1. ordered K0.5Li0.5US2 (Cmcm): DFT (r2SCAN) uranium site moment 2.54 μ_B
2. NpSe6Sn2Tl3 (C2/m): r2SCAN+rVV10 neptunium site moment 3.07 μ_B
3. Ag2GaMnS4 (I-4): DFT (r2SCAN) manganese site moment 3.88 μ_B, sulfur site moment -0.05 μ_B
4. CuF6V (P-1): DFT (r2SCAN) copper site moment 0.75 μ_B, vanadium site moment -0.73 μ_B
5. PdPt12Rh3 (P4/mmm): DFT (r2SCAN) palladium site moment 0.34 μ_B
6. CoFeP (Pnma): DFT (r2SCAN) iron site moment 2.15 μ_B, cobalt site moment 0.15 μ_B, phosphorus site moment -0.04 μ_B
7. Br6CaCsTi (C2): r2SCAN+U+rVV10 titanium site moment 0.89 μ_B
8. fergusonite cerium niobate: r2SCAN+U cerium site moment 0.94 μ_B
9. EuO7TaY2 (Cmcm): DFT (r2SCAN) europium site moment 6.02 μ_B
10. CoNi15Al4 (P4/mmm): DFT (r2SCAN) cobalt site moment 2.10 μ_B
11. wesselsite (strontium copper tetrasilicate): DFT (r2SCAN) copper site moment 0.71 μ_B
12. CrPd14Te (P4/mmm): DFT (r2SCAN) chromium site moment 3.38 μ_B
13. Ni4PtAl (C2/m): DFT (r2SCAN) platinum site moment 0.12 μ_B
14. FeMgO10Si4 (P4/ncc): r2SCAN+U iron site moment 3.47 μ_B
15. RbEuF3 (R-3c): DFT (r2SCAN) europium site moment 6.72 μ_B
16. CoPt (P4/nmm): DFT (r2SCAN) cobalt site moment 2.13 μ_B, platinum site moment 0.29 μ_B; vs observed: CoPt (CuAuI type, P4/mmm): ordered moment 1.6 μB (for Co, ordered); CoPt (P4/mmm): ordered moment 0.3 μB (for Pt)